Computed values

Crystal & Space group & System & Theory & Remark & Result & experimental value \\
\hline
Sr2ZrTiO6 & I4/m & (100) surface, 5.7 Å film & PBE & - & mean NN distance 2.024 angstrom; film thickness (nucleus to nucleus) 4.818 angstrom; minimum nearest-neighbour distance 1.776 angstrom & - \\
tetragonal Li$_{2}$MgBi & P4/mmm, No. 123 & - & r2SCAN & - & density of states within about 0.4 eV of the Fermi energy 0.210 states/eV per atom; modulus of rigidity (Hill average) 28.99 GPa; E$_{VRH}$ 67.25 GPa; stiffness matrix element C11 87.62 GPa; stiffness matrix element C12 14.00 GPa; stiffness matrix element C13 9.07 GPa & - \\
trigonal CdMnTe$_{2}$ & P312, No. 149 & - & LDA & not the ground state & net magnetic moment μ 1.16 μB/atom & - \\
(1 1 0) δ-TiN surface & - & film thickness 4.5 Å & PBEsol & - & WF 3.30 eV & TiN (Fm-3m): work function = 4.5 eV \\
Ti3SnO8 & Immm & N substituting for O (site 1 of 3), 3.12% N & r2SCAN & - & total spin magnetic moment of the cell 1 μ_B; maximum spin magnetic moment on a single atom 0.653 μ_B & - \\
monoclinic RbGeCl$_{3}$ & P2$_{1}$/m, No. 11 & - & PBEsol & - & V/N 29.8 Å3/atom & volume = 30.86 Å³/atom (diffraction) \\
ScAsSeTe$_{2}$ & - & 2D sheet & HSEsol & doubtful & valence band maximum below the vacuum level 6.10 eV & - \\
(11$\bar{2}$0) trigonal GeSi$_{2}$ surface & P3m1, No. 156 & d$_{slab}$ = 7.9 Å, hydrogen termination & HSEsol & - & electron affinity (EA) 3.29 eV & - \\
monoclinic Hf$_{2}$ZrS$_{6}$ & C2/m, No. 12 & - & PET-OMAD-S+D3(BJ) (machine-learned potential) & - & modulus of rigidity (Hill average) 32.91 GPa; E$_{VRH}$ 80.83 GPa & - \\
(0 1 0) monoclinic ordered Sn$_{0.5}$Ge$_{0.5}$S surface & Cm, No. 8 & film thickness 3.9 Å & WC & - & valence band maximum below the vacuum level 4.74 eV & - \\
zircon-type HfSiO$_{4}$ & - & - & LAK & - & V/N 10.8 Å3/atom & volume = 10.73 Å³/atom (diffraction) \\
orthorhombic ordered Ge$_{0.5}$Si$_{0.5}$O$_{2}$ & Cmmm, No. 65 & in-plane biaxial strain of -1.5%, (001)-oriented, i.e. {001} in the tetragonal setting & PBEsol & - & unit cell dimension a 5.971 angstrom; unit cell dimension b 6.037 angstrom; lattice constant c 2.826 angstrom & - \\
(1 1 0) tetragonal NiCu$_{5}$ surface & P4/mmm, No. 123 & film thickness 3.6 Å & MACE-MPA-0 (machine-learned potential) & - & specific surface energy 1.54 J/m^2 & - \\
(11$\bar{2}$0) rhombohedral GeSe surface & - & film thickness 15.7 Å & PBEsol & - & electron affinity (EA) 4.26 eV & GeSe (Pnma): electron affinity = 4.27 eV (ionisation energy less the band gap) \\
A15 Cr$_{3}$Si & - & Al$_\text{Si}$ center, sublattice concentration 1/8 & PET-MAD-S 1.6 (machine-learned potential) & - & ΔE$_{sub}$ 1.13 eV & - \\
(1 0 0) orthorhombic Rb$_{2}$S$_{3}$ surface & Cmc2$_{1}$, No. 36 & film thickness 11.3 Å & HSE06@PBE & - & electron affinity (EA) 2.70 eV & - \\
wolframite-type WMnO₄ & - & (001) surface plane, 10.0 Å film & HSE06 & - & electron affinity (EA) 4.03 eV & - \\
Co & Fm-3m & - & r2SCAN & - & density of states within about 0.2 eV of the Fermi energy 0.687 states/eV per atom; mean Fermi velocity ⟨v$_{F}$⟩ 5.275 10⁵ m/s; spin polarization ratio near the Fermi energy -64.27 %; maximum spin magnetic moment on a single atom 1.912 μ_B & Co (cubic close-packed (fcc), nanocrystalline, Fm-3m): ordered moment = 1.8 μB (film, 21.6 nm, for Co, 300 K, SQUID magnetometry) \\
(11$\bar{2}$0) wurtzite InN surface & P6$_{3}$mc, No. 186 & film thickness 7.1 Å & PBEsol & - & specific surface energy 1.42 J/m^2 & - \\
chlorargyrite (AgCl) & - & (0 0 1) surface, film thickness 10.9 Å & LDA & - & electron affinity (EA) 5.02 eV & AgCl (Fm-3m): electron affinity = 3 eV \\
orthorhombic Ta$_{2}$W$_{2}$Mo & Fmm2, No. 42 & - & PET-MAD-S 1.6 (machine-learned potential) & - & V/N 16.7 Å3/atom & - \\
(11$\bar{2}$0) trigonal NbMoCN surface & P3m1, No. 156 & film thickness 8.8 Å & SevenNet-0 (machine-learned potential) & - & specific surface energy 1.56 J/m^2 & - \\
Al4MgZnO8 & F-43m & - & r2SCAN+D3(BJ) & doubtful: it includes the strain energy of another functional's geometry & energy relative to the composition-weighted average of Al$_{2}$ZnO$_{4}$ and Al$_{2}$MgO$_{4}$ in their Fd$\bar{3}$m forms -1.527 meV atom⁻¹ & - \\
(1 1 0) B2 CoAl surface & Pm$\bar{3}$m, No. 221 & film thickness 10.0 Å & PBE & - & WF 4.87 eV & - \\